PET-MAD-S 1.6 (machine-learned potential) gives orthorhombic FeS$_{2}$ (iron(II) disulfide) (Pnnm) (on the lattice of FeSe2) a shear modulus (VRH average) of 69.67 GPa, an E$_{Hill}$ of 145.5 GPa, a polycrystalline Poisson's ratio ν (Hill average) of 0.044, a longitudinal sound speed in the polycrystalline material of 6.034 km/s, a v$_{t}$ (polycrystal) of 4.166 km/s and a Debye temperature from elastic constants of 529.6 K. Measurements on unstrained FeS2 (phase not stated) find a Debye temperature of 645 K (100 to 300 K, calorimetric, chosen to fit specific heat at 100-300 K). Measurements on unstrained FeS2 (pyrite, Pa-3) find a shear modulus of 125.8 GPa (isotropic mean value for mineral), a Young's modulus of 286.8 GPa (298 K, average value), a Poisson's ratio of 0.16, a longitudinal speed of sound of 8.021 km/s and a transverse speed of sound of 5.45 km/s.
PET-OMat-S (machine-learned potential) gives hexagonal MgBr$_{2}$ (magnesium bromide) (P6$_{3}$/mmc) a shear modulus (VRH average) of 8.88 GPa and an E$_{Hill}$ of 24.11 GPa.
GFN1-xTB (tight binding) predicts that trigonal In$_{5}$AlP$_{6}$ (P3m1) has a shear modulus (VRH average) of 26.17 GPa, an E$_{Hill}$ of 69.56 GPa, an elastic tensor component C$_{11}$ of 103.8 GPa, an elastic tensor component C$_{12}$ of 50.93 GPa, an elastic tensor component C$_{13}$ of 43.06 GPa and an elastic tensor component C$_{33}$ of 130.1 GPa.
DFT (PBEsol) predicts that trigonal PbSn$_{2}$SSe$_{2}$ (P3m1) has a shear modulus (VRH average) of 31.96 GPa, an E$_{Hill}$ of 80.70 GPa, an elastic tensor component C$_{11}$ of 97.28 GPa, an elastic tensor component C$_{12}$ of 28.92 GPa, an elastic tensor component C$_{13}$ of 43.93 GPa and an elastic tensor component C$_{33}$ of 81.49 GPa.
PET-OMat-S (machine-learned potential) predicts that skutterudite iridium triarsenide has a shear modulus (VRH average) of 74.54 GPa, an E$_{Hill}$ of 184.5 GPa, an elastic tensor component C$_{11}$ of 224.5 GPa, an elastic tensor component C$_{12}$ of 63.44 GPa, an elastic tensor component C$_{44}$ of 70.80 GPa and a polycrystalline Poisson's ratio ν (Hill average) of 0.237.
MACE-MPA-0+D3(BJ) (machine-learned potential) gives ZrGeSi2O8 (P2/m) a shear modulus (VRH average) of 144.8 GPa and an E$_{Hill}$ of 363.8 GPa.
EAM (force field) predicts that rhombohedral Fe$_{4}$CoPt$_{2}$Ni (R3m) has a shear modulus (VRH average) of 74.47 GPa, an E$_{Hill}$ of 201.1 GPa, an elastic tensor component C$_{11}$ of 362.1 GPa, an elastic tensor component C$_{12}$ of 171.1 GPa, an elastic tensor component C$_{13}$ of 140.7 GPa and an elastic tensor component C$_{33}$ of 389.0 GPa.
PBE+D3(BJ) gives zinc-blende GaSb (F-43m) a shear modulus (VRH average) of 29.80 GPa, an E$_{Hill}$ of 74.28 GPa, an elastic tensor component C$_{11}$ of 76.75 GPa, an elastic tensor component C$_{12}$ of 34.80 GPa, an elastic tensor component C$_{44}$ of 37.71 GPa and a polycrystalline Poisson's ratio ν (Hill average) of 0.246. When it is measured, the shear modulus is 34.2 GPa (isotropic average of measured elastic constants), the Young's modulus is 85 GPa (polycrystal, 298 K), the C11 is 88.5 GPa (cubic, 298 K), the C12 is 40.23 GPa (cubic), the C44 is 43.16 GPa (298 K, ultrasonic wave velocities) and the Poisson's ratio is 0.3 (sphalerite).